DFT results

crystal	symmetry	system	experiment	theory	result
ZrTiSiGe	Pm	at 3 GPa	-	DFT-PBEsol	calculated energy band gap 0.00 eV
HfMoS₄	P2/m	-	-	PBE+D3(BJ)	D(E) averaged from about 0.2 eV below to about 0.2 eV above E_F 0.562 states/eV per atom
LaYO₃	P-3m1	biaxially strained by -0.5% in the (10-10) plane	-	DFT-PBEsol	mean atomic volume 14.6 A^3/atom
ordered Cd₀.₅Hg₀.₅Se₀.₅Te₀.₅	Pmm2	biaxially strained by -1% in the (001) plane	-	Stillinger-Weber (force field)	mean atomic volume 30.5 A^3/atom
TiMoRu₂	P4/mmm	-	-	PET-MAD-S 1.6 (machine-learned potential)	lowest optical phonon frequency at Γ (imaginary shown as negative) 113.8 cm⁻¹
cubic BaZrO₃	Pm-3m	uniaxial strain ∥ [111]: +2.4%	unstrained BaZrO3 (Pm-3m): density = 6.26 g/cm³ (pycnometry); unstrained BaZrO3 (cubic perovskite, Pm-3m): a = 4.193 Å	DFT (LDA)	unit-cell edge length a 4.176 Å; calculated density 6.309 g/cm^3; mean NN distance 2.255 Å; distance from barium to the closest atom in its first coordination shell 2.923 Å; longest Ba–neighbour distance in the first coordination sphere 2.983 Å; ⟨ε_⊥⟩ -0.660 %
LiRu₂Tl	I4/mmm	-	-	SevenNet-l3i5 (machine-learned potential)	lowest optical phonon frequency at Γ (imaginary shown as negative) -53.79 cm⁻¹
Na₃BiO₄	Cmmm	biaxially strained by -2.4% in the (001) plane	unstrained Na3BiO4 (P2/c): volume = 13.08 Å³/atom (diffraction)	PET-OMat-S (machine-learned potential)	mean atomic volume 13.0 A^3/atom
Sc₂YAlN₄	Cm	-	-	DFT-PBE	m_e* 0.28 m₀
Ta2VRu3Si3	Amm2	-	-	SevenNet-0 (machine-learned potential)	Voigt–Reuss–Hill shear modulus 42.67 GPa; E_Hill 120.1 GPa
PtGeSb2Te5	P3m1	+1.5% biaxial strain in the (0001) plane	-	DFT (LDA)	D(E) averaged from about 0.2 eV below to about 0.2 eV above E_F 0.731 states/eV per atom
LaSiGeTaO₈	I-4m2	-	-	SevenNet-0 (machine-learned potential)	lowest optical phonon frequency at Γ (imaginary shown as negative) 89.97 cm⁻¹